Calculated properties

crystal  space group  system  method  remark  maximum zone-center phonon frequency (no LO-TO splitting) [cm⁻¹]  lab value
ZnCdMgTe$_3$  R3m, No. 160  -  PET-OMAD-S (machine-learned potential)  without LO-TO splitting  261  -
Mg4IrCuIn2  P-6m2  -  MACE-MPA-0 (machine-learned potential)  without LO-TO splitting  287  -
Rh$_4$Cr  I4/mmm, No. 139  -  MACE-MPA-0 (machine-learned potential)  without LO-TO splitting  241  -
monoclinic NO2  P21/c  -  HSE06+D3  without LO-TO splitting  1931  NO2 (Im-3): highest zone-centre phonon 1724 cm⁻¹ (Raman)
rock-salt InAs  Fm-3m  -3% uniaxial strain along [110]  GFN1-xTB (tight binding)  without LO-TO splitting  212  unstrained InAs (zincblende, F-43m): highest zone-centre phonon 217.4 cm⁻¹ (300 K, polarized micro-Raman)
MgTiN2  Pnma  -  r2SCAN  without LO-TO splitting  756  -
Pd$_6$ZrSb  P4/mmm, No. 123  -  PBEsol  without LO-TO splitting  199  -
Pb$_5$SrSe$_6$  C2/m, No. 12  under an applied pressure of 1.5 GPa  HSE06  without LO-TO splitting  152  -
half-Heusler NiLuSb  F$\bar{4}$3m, No. 216  under an applied pressure of 4 GPa  PET-OMAD-S (machine-learned potential)  without LO-TO splitting  198  -
CuAgLaCa  F$\bar{4}$3m, No. 216  -  PBEsol  without LO-TO splitting  173  -
Sc$_3$Cu$_3$SeS$_5$  P31m, No. 157  -  PET-OMat-S (machine-learned potential)  without LO-TO splitting  387  -
La2HfZrO7  Cm  at 5 GPa  r2SCAN  without LO-TO splitting  667  -
MgZnHgO3  P2/m  +2% uniaxial strain along [001]  r2SCAN  without LO-TO splitting  677  -
SnHfO3  R3m  -1.5% biaxial strain in the (0001) plane  PBEsol  without LO-TO splitting  627  -
VGaFe$_2$  Fm$\bar{3}$m, No. 225  -2.25% (001) biaxial strain  LDA  without LO-TO splitting  333  -
KCsSbH  P3m1, No. 156  -  r2SCAN  without LO-TO splitting  1702  -